Simulation summary

PbBr2 (No. 60) by HSEsol -> E_f -0.96 eV atom⁻¹; vs observed: PbBr2 (Pnma): formation enthalpy -66.35 kcal/mol
HfCo2Zn (Fm-3m) by DFT-r2SCAN -> bulk modulus K 143 GPa
LaTiTaO6 (No. 15) by DFT-PBE -> cell volume per atom 13.8 A^3/atom
DyPtCuGe2 (No. 119) by DFT-PBE (remark: 4f levels left out) -> theoretical energy band gap 0.00 eV
Sn2Mo3O8 (P3m1) by DFT-HSE06 -> theoretical energy band gap 1.90 eV
LuAgAl (No. 189) by DFT-r2SCAN -> crystal density 8.50 g/cm³, cohesive energy 4.01 eV atom⁻¹, total DOS at the Fermi energy 0.529 per eV per atom
LiFe3N (No. 221) by DFT-r2SCAN -> cell volume per atom 11.2 A^3/atom
Mn2Co5As (No. 123) by DFT-r2SCAN -> highest magnetic moment on any atom 3.47 Bohr magnetons, magnetisation μ0M 1.90 T, spin polarization ratio at the Fermi energy (absolute value) 2 %, energy by which FM order is favored over the best competing order 159 meV per magnetic atom
Ce2Rh3Si (R-3m) by DFT-r2SCAN -> cell volume per atom 17.5 A^3/atom
CsNiO2 (No. 15) by r2SCAN+U -> highest magnetic moment on any atom 0.80 Bohr magnetons, magnetisation μ0M 0.00 T, energy by which FM order is favored over the best competing order -1 meV per magnetic atom
KCuO2 (No. 63) by DFT-HSE06 -> cell volume per atom 17.6 A^3/atom; vs observed: volume 17.33 Å³/atom (diffraction)
Ba6Cr5Ge5O24 (No. 88) by r2SCAN+U (remark: the magnetic order is undecided) -> highest magnetic moment on any atom 2.51 Bohr magnetons, magnetisation μ0M 0.22 T, energy by which FM order is favored over the best competing order -6 meV per magnetic atom
CsTl4Cl5 (No. 166) by DFT-r2SCAN -> theoretical energy band gap 3.09 eV
LiFeCr4Se8 (No. 216) by DFT-r2SCAN -> highest magnetic moment on any atom 3.56 Bohr magnetons, magnetisation μ0M 0.28 T, energy by which FM order is favored over the best competing order -75 meV per magnetic atom
Cu2CoMnS4 (No. 113) by DFT-r2SCAN -> highest magnetic moment on any atom 3.71 Bohr magnetons, magnetisation μ0M 0.00 T, spin polarization ratio at the Fermi energy (absolute value) 0.0 %
CsAg2Sb (I41/amd) by DFT-r2SCAN -> E_f -0.19 eV atom⁻¹
LiTl2InF6 (Fm-3m) by DFT-HSE06 -> E_f -2.41 eV atom⁻¹
La4O4SeS (No. 15) by DFT-PBE -> crystal density 5.93 g/cm³, cohesive energy 6.63 eV atom⁻¹
BiAu2InO4 (No. 15) by r2SCAN+rVV10 -> E_f -0.97 eV atom⁻¹
pyrite CuS2 by DFT-PBE -> crystal density 4.30 g/cm³, formation energy with respect to competing phases 36 meV per atom, cohesive energy 3.31 eV atom⁻¹, total DOS at the Fermi energy 0.50 per eV per atom; vs observed: density 4.24 g/cm³ (pyrite type)
Ba2SbI (No. 166) by optB86b-vdW -> magnetization M 0.00 μB per atom
RbAs (No. 14) by r2SCAN+rVV10 -> crystal density 3.99 g/cm³, formation energy with respect to competing phases -22 meV per atom, cohesive energy 2.52 eV atom⁻¹
imiterite (Ag2HgS2) (P21/c) by DFT-r2SCAN -> crystal density 7.69 g/cm³, formation energy with respect to competing phases 12 meV per atom, cohesive energy 2.59 eV atom⁻¹; vs observed: density 7.846 g/cm³ (imiterite, calculated from cell, X-ray)
Pt3Sn7Bi2 (No. 156) by DFT-r2SCAN -> bulk modulus K 77 GPa